Measurements on KBr (Fm-3m) find a band gap of 7.3 eV (threshold of recombination-luminescence excitation). We ran HSE06@PBE on rock-salt potassium bromide and found that its calculated smallest direct gap is 5.588 eV. We ran HSEsol on trigonal ScYAlN₃ in P3m1 and found that its calculated smallest direct gap is 2.520 eV. We ran GLLB-SC on tetragonal AlB₂N₃ in I-4m2 (+1% equibiaxial strain in (100), other strain components zero) and found that its calculated smallest direct gap is 5.710 eV. We ran GW (G₀W₀@PBE) on tetragonal ordered Sn₀.₂₅Si₀.₇₅ in P-4m2 and found that its calculated smallest direct gap is 0.932 eV. Experiment gives SrCl2 (Fm-3m) at ambient pressure a band gap of 7.5 eV. When cubic strontium chloride (under 0.5 GPa pressure) is calculated with PBE0@PBE, the calculated smallest direct gap is 7.615 eV. Experimentally, GaN (P63mc) has a band gap of 3.44 eV (hexagonal, 298 K). When gallium(III) nitride is calculated with GW (G₀W₀@PBEsol), the calculated smallest direct gap is 3.146 eV. When KTaO3 (Pm-3m) is measured, the smallest direct gap is 4.35 eV (single crystal, spectroscopic ellipsometry). We ran GW (G₀W₀@PBE) on cubic KTO in Pm-3m and found that its calculated smallest direct gap is 3.925 eV. We ran HSE03 on half-Heusler LiMgAs (under 10 GPa pressure) and found that its calculated smallest direct gap is 3.246 eV. We ran HSE06@PBE on GaAlN2 in P3m1 (+1% biaxial strain in the (0001) plane) and found that its calculated smallest direct gap is 4.120 eV. In the lab, unstrained SnS2 (P-3m1) shows a smallest direct gap of 2.88 eV (optical measurement). When 2H-tin(IV) sulfide (under biaxial strain of -1% in the (0001) plane) is calculated with HSEsol, the calculated smallest direct gap is 2.671 eV. We ran r2SCAN on tetragonal MgZn₂S₃ in I-4m2 and found that its calculated smallest direct gap is 3.112 eV. We ran HSE06+D3(BJ) on cubic aurous sulfide in Pn-3m (under 1 GPa pressure) and found that its calculated smallest direct gap is 2.876 eV.